Simulation summary

Crystal & Space group & Case & measured & Theory & Volume [Å³ per atom] \\
\hline
ZrHf$_{3}$Se$_{8}$ & P-4m2 & - & - & PBEsol & 23.1 \\
ZnMgO$_{2}$ & P3m1 & - & - & r2SCAN+D4 & 9.4 \\
CdMgTe$_{2}$ & P-4m2 & - & - & revPBE & 36.7 \\
SnCdO$_{2}$ & P2$_{1}$/m & at 3 GPa & - & PET-MAD-S 1.6+D3(BJ) (machine-learned potential) & 15.8 \\
ZrTi3O8 & Cmmm & - & - & PBE & 11.2 \\
W$_{2}$Ta$_{2}$HfC$_{5}$ & Imm2 & -1.2% uniaxial strain along [010] & - & r²SCAN & 11.0 \\
wurtzite CdSe & P63mc & +1% uniaxial strain along [0001] & unstrained CdSe (P63mc): volume = 28.05 Å³/atom (diffraction) & PET-OMAD-S+D3(BJ) (machine-learned potential) & 27.3 \\
ordered Ba₀.₅Ca₀.₅TiO₃ & Pmm2 & - & - & PBE & 13.1 \\